Computed values

Within an independent-particle absorption spectrum (r²SCAN+rVV10, shifted to HSE06's gap), KCdP (space group P4/nmm) is found to have a maximum theoretical power conversion efficiency (PCE) of a solar absorber layer 100 nm thick of 18.1 %, a refractive-index anisotropy at 589 nm of 0.086, a n at 589 nm of 3.20 and a computed absorption onset offset E_onset − E_g of 0.07 eV.
LiGe2N3 (space group Imm2, #44) was studied in r²SCAN+rVV10, where its formation enthalpy equals -0.48 eV/atom.
Within HSE06 hybrid DFT, Cu2SiSe3 (space group Imm2, #44) is found to have a formation enthalpy of -0.41 eV/atom.
Within r2SCAN meta-GGA, RbLiS (space group P4/nmm) is found to have a formation enthalpy of -1.39 eV/atom.
Within r²SCAN+rVV10, As4O4Cl4 (space group I-4) is found to have a V_zz(As) of -24.65 10²¹ V/m², an arsenic quadrupole asymmetry parameter of 0.13, a ⁷⁵As NQR frequency of 93.0 MHz and a ⁷⁵As quadrupole coupling constant of 185.4 MHz.
NaAlMoO5 (space group Cc) was studied in r2SCAN meta-GGA, where its formation enthalpy equals -2.48 eV/atom.
Within r2SCAN meta-GGA, KNaAg2Cl4 (space group P4/mmm, #123) is found to have a net spin moment of 0.00 μB per atom.
B2SO6 (space group I-42d) was studied in r2SCAN meta-GGA (remark: without LO-TO splitting), where its highest phonon wavenumber at q = 0 (without LO–TO splitting) equals 1278 cm-1.
Within r2SCAN meta-GGA, Pb3HfSiSe7 (space group P63, #173) is found to have a net spin moment of 0.00 μB per atom.
Within r2SCAN meta-GGA, Na2BeB2O5 (space group C2, #5) is found to have an electronic dielectric constant of 2.29, a lowest optic-mode frequency ω_opt,min of 64 cm-1, a highest zone-centre phonon wavenumber with the longitudinal-optical (LO) correction of 1515 cm-1 and a Pekar factor 1/ε_∞ − 1/ε_0 of 0.273.
Within DFT (PBE), Zr3Ru (space group P4/mmm, #123) is found to have a cell volume per atom of 20.2 Å³/atom.
Measurements on LiCl (Fm-3m) find a volume of 17.00 Å³/atom (diffraction). Within r2SCAN meta-GGA, LiCl (space group Pnma, #62) is found to have a cell volume per atom of 21.4 Å³/atom.